First-principles data

crystal & symmetry & case & experimental value & functional & result \\
\hline
tetragonal lead silicide Pb3Si11 & I-4m2 & - & - & optB88-vdW & density of states within about 0.4 eV of the Fermi level 0.124 states/eV per atom \\
hexagonal intermetallic CaBi & P63/mmc & - & - & r²SCAN & density of states within about 0.4 eV of the Fermi level 0.312 states/eV per atom \\
CaY2Pt2Au & I4mm & - & - & r²SCAN & density of states within about 0.4 eV of the Fermi level 0.530 states/eV per atom; highest zone-centre vibration of the computed cell 207.6 cm⁻¹; energy of mixing from CaY2Au3 and CaY2Pt3 in the P4/mmm structure 4.159 meV/atom \\
V4Mo3W & Fmmm & - & - & r²SCAN+SOC & density of states within about 0.4 eV of the Fermi level 0.907 states/eV per atom; energy of mixing from VMo and VW in the Cmmm structure 1.225 meV/atom \\
D022 niobium trialuminide & - & - & - & BEEF-vdW & density of states within about 0.4 eV of the Fermi level 0.182 states/eV per atom \\
orthorhombic intermetallic Ir6Cu3Mg2Zn & Cmm2 & - & - & HSE06 & density of states within about 0.4 eV of the Fermi level 0.508 states/eV per atom; energy of mixing from Ir2CuZn and Ir2CuMg in the P4mm structure -10.40 meV/atom \\
trigonal intermetallic WTiAl10 & P312 & - & - & PBEsol & density of states within about 0.4 eV of the Fermi level 0.514 states/eV per atom; shear modulus (Hill average) 71.29 GPa; Young's modulus (Hill average) 177.0 GPa; elastic constant C11 194.2 GPa; elastic constant C12 79.17 GPa; elastic constant C13 63.27 GPa \\
marcasite-type ruthenium dinitride & - & - & - & HSE06 & density of states within about 0.4 eV of the Fermi level 0.247 states/eV per atom \\
CrN & I4/mmm & - & CrN (orthorhombic antiferromagnetic, Pnma): ordered moment = 2.36 μB (for Cr, neutron diffraction) & vdW-DF-cx & density of states within about 0.4 eV of the Fermi level 0.794 states/eV per atom; largest spin moment on one atom 2.179 μB \\
orthorhombic Rh3Pd3Zn3In2Ga & Cmm2 & - & - & HSEsol & density of states within about 0.4 eV of the Fermi level 0.254 states/eV per atom \\
monoclinic Ta2Nb2W4BC3 & Cm & - & - & r²SCAN+D3(BJ)-ATM & density of states within about 0.4 eV of the Fermi level 0.361 states/eV per atom; energy of mixing from TaNbW2C2 and TaNbW2B2 in the Pm structure -29.26 meV/atom \\
hexagonal magnesium tantalum boride MgTa3B8 & P6/mmm & - & - & r²SCAN-L & density of states within about 0.4 eV of the Fermi level 0.248 states/eV per atom \\
tetragonal intermetallic Zr3Sc3Ru2Pd4 & I4/mmm & +0.8% isotropic strain within the (110) plane & - & r²SCAN & density of states within about 0.4 eV of the Fermi level 0.637 states/eV per atom; energy relative to the unstrained cell 1.903 meV/atom; mean in-plane stress, positive in tension 1.976 GPa \\
orthorhombic intermetallic Ca3Pd6SnPb2 & Immm & - & - & BEEF-vdW & density of states within about 0.4 eV of the Fermi level 0.470 states/eV per atom \\
tetragonal intermetallic V4MoAl & P4/mmm & - & - & r²SCAN & density of states within about 0.4 eV of the Fermi level 0.915 states/eV per atom \\
PtNiTe4 & P2/m & - & - & r²SCAN & density of states within about 0.4 eV of the Fermi level 0.455 states/eV per atom \\
Mo2H & I41/amd & - & - & HSE06 & density of states within about 0.4 eV of the Fermi level 0.529 states/eV per atom; shear modulus (Hill average) 89.33 GPa; Young's modulus (Hill average) 240.1 GPa; elastic constant C11 421.7 GPa; elastic constant C12 179.0 GPa; elastic constant C13 171.6 GPa \\
Pd2Te2I3Br & Pm & - & - & PBEsol & density of states within about 0.4 eV of the Fermi level 0.213 states/eV per atom \\
HfTiTa2Ge2 & P4mm & - & - & r²SCAN & density of states within about 0.4 eV of the Fermi level 0.463 states/eV per atom; highest zone-centre vibration of the computed cell 257.4 cm⁻¹; energy of mixing from HfTaGe and TiTaGe in the P4/nmm structure 9.458 meV/atom \\
rhombohedral iridium sulfide Ir3S8 & R-3 & - & - & r²SCAN & density of states within about 0.4 eV of the Fermi level 0.232 states/eV per atom; shear modulus (Hill average) 87.64 GPa; Young's modulus (Hill average) 213.0 GPa; elastic constant C11 250.2 GPa; elastic constant C12 75.72 GPa; elastic constant C13 68.02 GPa \\
cubic intermetallic Nb3Pd & Pm-3n & - & - & SCAN & density of states within about 0.4 eV of the Fermi level 1.083 states/eV per atom \\
monoclinic intermetallic Mg4PdAu3Al2 & C2 & - & - & optB86b-vdW & density of states within about 0.4 eV of the Fermi level 0.334 states/eV per atom \\
tetragonal ordered Ca5Mg0.5Cd0.5 & I4/mmm & - & - & r²SCAN & density of states within about 0.4 eV of the Fermi level 0.944 states/eV per atom \\
tetragonal tantalum niobium vanadium carbide Ta3NbV2C6 & P4mm & - & - & r²SCAN+SOC & density of states within about 0.4 eV of the Fermi level 0.436 states/eV per atom \\
orthorhombic intermetallic MoCo & Pmma & - & - & HISS & density of states within about 0.4 eV of the Fermi level 0.628 states/eV per atom \\
orthorhombic ordered Ta1.5Nb2.5Pt & Amm2 & - & - & r²SCAN & density of states within about 0.4 eV of the Fermi level 1.005 states/eV per atom; highest zone-centre vibration of the computed cell 234.2 cm⁻¹; energy of mixing from Ta4Pt and Nb4Pt in the Fmmm structure 3.231 meV/atom \\
trigonal calcium iron lead oxide Ca3Fe2PbO9 & P-3m1 & - & - & HSE06 & density of states within about 0.4 eV of the Fermi level 0.067 states/eV per atom; spin polarisation near the Fermi level 49.92 %; largest spin moment on one atom 2.962 μB \\
monoclinic Mg2La2Ag2Si3Ge & C2 & - & - & PBEsol & density of states within about 0.4 eV of the Fermi level 0.411 states/eV per atom; shear modulus (Hill average) 42.56 GPa; Young's modulus (Hill average) 108.9 GPa; highest zone-centre vibration of the computed cell 413.9 cm⁻¹; energy of mixing from MgLaAgSi2 and MgLaAgGe2 in the I-4m2 structure 1.225 meV/atom; Poisson's ratio (Hill average) 0.280 \\
trigonal AuGeSb & P3m1 & - & - & HSE06 & density of states within about 0.4 eV of the Fermi level 0.389 states/eV per atom \\
hexagonal vanadium molybdenum aluminum carbide VMo2AlC2 & P63/mmc & with the lattice vectors of TiMo2AlC2 & - & r²SCAN-L & density of states within about 0.4 eV of the Fermi level 0.669 states/eV per atom \\
HfTi3N2 & Imma & - & - & r²SCAN & density of states within about 0.4 eV of the Fermi level 0.457 states/eV per atom \\
tetragonal scandium rhodium platinum boride ScRh2PtB & P4/mmm & - & - & mBEEF & density of states within about 0.4 eV of the Fermi level 0.148 states/eV per atom \\